At the r²SCAN+D3(BJ) level, CuO4Sn3 [P4mm] shows an average volume per atom of 16.3 A^3/atom. According to PET-MAD-S 1.6 (machine-learned potential), MgO2Zn [R3m] (+2.4% biaxial strain in (0001), no Poisson relaxation) has a strain energy per atom of 12.73 meV/atom and a ⟨σ∥⟩ (tension positive) of 6.958 GPa. According to DFT (PBE), TiVZn6 [P4/mmm] (ε_[110] = +1%, uniaxial) has a ⟨ε⊥⟩ of -0.286 %. According to MACE-MPA-0 (machine-learned potential), Ni3Pd2Pt3Si4 [Pm] has an E_f of -0.59 eV per atom. According to PET-MAD-S 1.6 (machine-learned potential), BiK6Sb [P-6m2] has a second-order elastic constant C44 of 6.03 GPa. According to MACE-MPA-0+D3(BJ) (machine-learned potential), greenockite (CdS) (ε_[11-20] = +2%, uniaxial) has a strain energy per atom of 0.853 meV/atom and a σ (uniaxial, tension positive) of 0.559 GPa. At the DFT (PBE) level, CaCo2Mg9 [P6/mmm] shows an E_f of 0.12 eV per atom. According to DFT (PBE), TaRu2Al [P4/mmm] (-1.5% uniaxial strain along [100]) has a density of states within about 0.2 eV of the Fermi energy of 0.248 states/eV per atom, a mean Fermi speed of 4.686 10⁵ m/s, a strain energy per atom of 3.733 meV/atom and a σ (uniaxial, tension positive) of -5.099 GPa. At the DFT (LDA) level, AuGaOTe [R3m] (at 2 GPa) (remark: doubtful) shows a mean Fermi speed of 8.343 10⁵ m/s. According to DFT (PBEsol), Cl2Mg [P42/mnm] (+2% isotropic strain within the (001) plane) has an electron band mass of 0.37 m₀. According to DFT (r2SCAN), Mg3Zn2CdO6 [Pm] (-1.6% uniaxial strain along [010]) has a lattice constant a of 5.723 angstrom, a b lattice parameter of 3.223 angstrom, a cell length c of 8.109 angstrom, a mass density of 4.576 g cm⁻³, an average distance from each atom to its closest neighbor of 1.982 angstrom and a shortest center-to-vertex distance in the Mg coordination polyhedron of 1.945 angstrom. According to HSE06@PBE, Ba3HfO9Zr2 [P4/mmm] has a calculated direct gap Eg,dir of 5.293 eV. In the lab, HgS (F-43m) shows a volume of 25.05 Å³/atom (diffraction). At the PET-MAD-S 1.6 (machine-learned potential) level, wurtzite HgS [P63mc] shows an average volume per atom of 26.2 A^3/atom. According to GW (G₀W₀@PBEsol), Li2NbO6Ta [Amm2] (+1.5% isotropic strain within the (100) plane) has a calculated direct gap Eg,dir of 5.779 eV. Experiment gives unstrained BN (hexagonal, AA' stacking, P63/mmc) a highest zone-centre phonon of 1367 cm⁻¹ (infrared spectroscopy). According to rev-vdW-DF2, h-BN [P63/mmc] (ε_[1-100] = -1.6%, uniaxial) (remark: without LO-TO splitting) has a highest phonon wavenumber at q = 0 (without LO–TO splitting) of 1391 cm^-1. At the EAM (force field) level, PdPt4 [C2/m] (-0.5% isotropic strain within the (001) plane) shows a strain energy per atom of 0.669 meV/atom and a ⟨σ∥⟩ (tension positive) of -1.415 GPa. Measurements on unstrained GeTe (rhombohedral ferroelectric, R3m) find a highest zone-centre phonon of 127 cm⁻¹ (Raman scattering). At the PET-OMat-S (machine-learned potential) level, α-GeTe [R3m] (-1.6% biaxial strain in the (11-20) plane) (remark: without LO-TO splitting) shows a highest phonon wavenumber at q = 0 (without LO–TO splitting) of 142 cm^-1. According to DFT (PBE), GeO8SiSn2 [Cmmm] (+4.5% isotropic strain within the (001) plane) has an average volume per atom of 11.4 A^3/atom. At the rev-vdW-DF2 level, AgGaSeTe [Cm] (on the lattice of InGaSeTe) shows an average distance from each atom to its closest neighbor of 2.639 angstrom and a mean distance between the silver site and the 4 closest atoms of 2.799 angstrom. According to CHGNet 0.3.0 (machine-learned potential), AlLa2O6Ru [P4/mmm] has an average volume per atom of 11.9 A^3/atom. According to DFT (PBEsol), InAlN2 [P3m1] (-4.5% uniaxial strain along [0001]) has an average volume per atom of 12.7 A^3/atom. According to DFT (PBE), HfO5W [Cc] has a mean distance between the hafnium site and the 6 closest atoms of 2.123 angstrom. According to DFT (PBE), MoO9W2 [Cmmm] has an arithmetic mean of the Voigt and Reuss shear moduli of 109.8 GPa, a Young's modulus (Voigt–Reuss–Hill average) of 271.6 GPa, a Voigt-Reuss-Hill Poisson ratio ν_VRH of 0.236, a polycrystalline P-wave velocity of 7.599 km s⁻¹ and a polycrystalline transverse sound velocity of 4.466 km s⁻¹. According to DFT (r2SCAN), C5NbSi4 [Imm2] (remark: doubtful: it includes the strain energy of another functional's geometry) has an E_f of -0.13 eV per atom. At the DFT (PBEsol) level, InLa4Si4Sn [P4/m] (pressure: 6 GPa) shows a density of states within about 0.2 eV of the Fermi energy of 0.449 states/eV per atom. According to DFT (PBE), AlBiPd4Y4 [P4/m] (ε_[100] = -1.5%, uniaxial) (remark: doubtful) has a strain energy per atom of 1.251 meV/atom. According to GFN1-xTB (tight binding), GeSi2 [C2/c] (-3.6% biaxial strain in the (001) plane, other dimensions held) has a strain energy per atom of 39.94 meV/atom and a ⟨σ∥⟩ (tension positive) of -8.466 GPa. According to TPSS, In2SeTe [P4/mmm] (remark: doubtful: the k-mesh, or the interpolation on it, may be too coarse) has a density of states within about 0.2 eV of the Fermi energy of 0.521 states/eV per atom and a mean Fermi speed of 6.421 10⁵ m/s. According to HSEsol, cubic CsF3Pb [Pm-3m] has a calculated direct gap Eg,dir of 3.293 eV. Experimentally, SrHfO3 (Pm-3m) has a band gap of 6.1 eV (cubic perovskite). At the hybrid DFT (HSE06) level, cubic SrHfO3 [Pm-3m] shows a calculated band gap of 5.23 eV. When PbZrO3 (Amm2) at ambient pressure is measured, the volume is 14.36 Å³/atom (diffraction). At the PET-OMat-S (machine-learned potential) level, PbZrO3 [Amm2] (at 1.5 GPa) shows an average volume per atom of 14.8 A^3/atom. At the DFT (PBEsol) level, AlGa5P6 [Cm] shows a shortest center-to-vertex distance in the Ga coordination polyhedron of 2.349 angstrom and a longest Ga bond length in the first coordination shell of 2.364 angstrom.